{"formula": "Ni₇Co₃", "sg": "C2/m", "case": "neutral Va(Ni) defect (site 4 of 4), 30 atoms/cell", "xc": "DFT (PBEsol)", "mean outward shift of the defect site's first shell of neighbours [Å]": -0.026, "largest shift of a host atom [Å]": 0.047}
{"formula": "zinc-blende BeS", "xc": "r2SCAN meta-GGA", "volume [Å³ per atom]": 14.4}
{"formula": "AlIn₃As₄", "sg": "R-3m", "case": "Pb(In) defect (site 2 of 2), substitution level 1/12", "xc": "BEEF-vdW", "density of states within about 0.4 eV of the Fermi level [states/eV per atom]": 0.486}
{"formula": "SnMgGe₂O₆", "sg": "C2/c", "xc": "HISS", "theoretical band gap [eV]": 3.65}
{"formula": "Al4PAs3", "sg": "Pmn21", "xc": "HSE06 hybrid DFT", "theoretical widest gap near the Fermi level [eV]": 1.997, "theoretical gap between filled and empty levels [eV]": 1.997}
{"formula": "A15 Nb3Ge", "sg": "Pm-3n", "case": "Rh substituting for Ge, 12.5% Rh", "xc": "r2SCAN meta-GGA", "density of states within about 0.4 eV of the Fermi level [states/eV per atom]": 0.934}
{"formula": "scheelite-type LuVO4", "sg": "I41/a", "case": "Pb substituting for V, 1 in 4", "xc": "r2SCAN meta-GGA", "theoretical widest gap near the Fermi level [eV]": 2.701, "theoretical gap between filled and empty levels [eV]": 0.000, "experiment": "LuVO4 (I41/amd): optical gap = 3.76 eV (at an unstated temperature, by optical absorption, on a single crystal)"}
{"formula": "MgCaLiSiN₃", "sg": "C2/m", "xc": "DFT (PBEsol)", "mean distance from Ca to its 4 nearest neighbours [Å]": 2.481}
{"formula": "CuIrS2", "sg": "P21/m", "xc": "PET-OMat-S (machine-learned potential)", "remark": "without LO-TO splitting", "highest zone-center phonon [cm⁻¹]": 430}
{"formula": "(010) IrMgP surface", "sg": "P2₁/c", "case": "7.7 Å thin film", "xc": "v2-sregTM", "density of states within about 0.2 eV of the Fermi level [states/eV per atom]": 0.400}
{"formula": "TaBa₂RbO₅", "sg": "Immm", "xc": "r2SCAN meta-GGA", "formation energy [eV per atom]": -2.95}
{"formula": "Hf2Zr2NbN5", "sg": "Imm2", "xc": "DFT (PBEsol)", "bulk modulus [GPa]": 285}
{"formula": "GaHf₂C", "sg": "P6₃/mmc", "xc": "DFT (PBEsol)", "bulk modulus [GPa]": 149}
{"formula": "(11-20) Cu₂V surface", "sg": "P6/mmm", "case": "8.3 Å thin film", "xc": "DFT (PBEsol)", "density of states within about 0.2 eV of the Fermi level [states/eV per atom]": 1.080}
{"formula": "PdCoLaSb₂", "sg": "P4/nmm", "xc": "vdW-DF2", "remark": "doubtful: it includes the strain energy of another functional's geometry", "formation energy [eV per atom]": -0.39}
{"formula": "Ti4ZnGa11", "sg": "P4mm", "case": "Nb substituting for Ti (site 3 of 4), 12.5% Nb", "xc": "r2SCAN meta-GGA", "lattice constant a [Å]": 3.834, "lattice constant c [Å]": 16.70, "mean distance from the doped site to its 12 nearest neighbours [Å]": 2.774, "change in volume per atom [%]": 0.283}
{"formula": "GdVO4", "sg": "I41/amd", "xc": "DFT (PBEsol)", "theoretical band gap [eV]": 2.92}
{"formula": "Sn₂Pd", "sg": "Fm-3m", "case": "neutral Pd(Sn) defect, supercell size: 24 atoms, chemical potential limit: Sn-rich", "xc": "PET-OMat-S (machine-learned potential)", "formation energy [eV]": 0.82}
{"formula": "Sn₃SeTe₂", "sg": "P-3m1", "xc": "MACE-MPA-0 (machine-learned potential)", "volume [Å³ per atom]": 30.9}
{"formula": "Zn₂Rh₄CdGe", "sg": "P4/mmm", "xc": "HSE06 hybrid DFT", "volume [Å³ per atom]": 14.1}
{"formula": "GaAuNi₂", "sg": "Pmma", "xc": "HSE06 hybrid DFT", "remark": "doubtful: it includes the strain energy of another functional's geometry", "formation energy [eV per atom]": -0.21}
{"formula": "(010) Y₄N₂S₂Se surface", "sg": "C2/m", "case": "5.7 Å thin film", "xc": "HISS", "remark": "doubtful: it includes the strain energy of another functional's geometry", "surface energy [J/m²]": 1.33}
{"formula": "(100) CdCaBaAs₂ surface", "sg": "Cmc2₁", "case": "6.6 Å thin film", "xc": "HSE06 hybrid DFT", "theoretical smallest direct gap [eV]": 0.974}
{"formula": "VMo7", "sg": "R-3m", "xc": "optPBE-vdW", "density of states within about 0.4 eV of the Fermi level [states/eV per atom]": 0.595}
{"formula": "Ti₅Te₄", "sg": "I4/m", "case": "neutral Va(Te) defect, supercell size: 27 atoms, chemical potential limit: Ti-rich", "xc": "DFT (PBEsol)", "formation energy [eV]": 2.15}
{"formula": "(100) CaBaSi surface", "sg": "Pnma", "case": "16.9 Å thin film", "xc": "HISS+SOC", "electron affinity [eV]": 3.66}
{"formula": "Ir₄P₃N₅", "sg": "P1", "xc": "SevenNet-l3i5 (machine-learned potential)", "bulk modulus [GPa]": 157}
{"formula": "Ir₄Ru₅", "sg": "I4/mmm", "xc": "PBEsol+DMFT", "theoretical band gap [eV]": 0.00}
{"formula": "Na4InBr5", "case": "(100) film, about 14 Å thick ({310} on the underlying cubic axes), with K for the outermost Na", "xc": "HSE06 hybrid DFT", "theoretical smallest direct gap [eV]": 2.931}
{"formula": "Zn₂MgO₃", "sg": "P3m1", "case": "Ga(Zn) defect (site 4 of 4), substitution level 1/16", "xc": "r2SCAN meta-GGA", "lattice constant a [Å]": 3.255, "lattice constant c [Å]": 15.54, "mean distance from the doped site to its 4 nearest neighbours [Å]": 1.882, "change in volume per atom [%]": 0.598}
{"formula": "CoCr₂Ge", "sg": "F-43m", "case": "Al(Ge) defect, substitution level 1/8", "xc": "DFT (PBEsol)", "remark": "doubtful", "lattice constant a [Å]": 5.694, "mean distance from the doped site to its 8 nearest neighbours [Å]": 2.474, "change in volume per atom [%]": 0.017}
{"formula": "(100) TiAl3-type Pt₃V surface", "case": "7.7 Å thin film", "xc": "MACE-MPA-0 (machine-learned potential)", "surface energy [J/m²]": 2.11}